Calculated properties

Formula  Symmetry  System  lab value  Method  Cell volume per atom [A^3/atom]
AlCo3Nb2  No. 123  -  -  r²SCAN  13.0
CuBa2LiP2  No. 187  -  -  HSE06  24.2
ZrCs2Br5Cl  No. 107  -  -  PET-OMAD-S (machine-learned potential)  34.3
Pb5SSe2Te2  No. 166  R-3m-type order, 29% pairs of dissimilar atoms  -  MACE-MPA-0 (machine-learned potential)  31.6
CdMgGe2As4  No. 5  I-4 configuration  -  PBEsol  24.7
Ag8Si  No. 139  -  -  MACE-MPA-0 (machine-learned potential)  17.6
cubic double perovskite barium ferromolybdate  -  -  volume = 13.13 Å³/atom (diffraction)  MACE-MPA-0 (machine-learned potential)  13.8
SnGe12Si3  Pm  -  -  LDA  22.0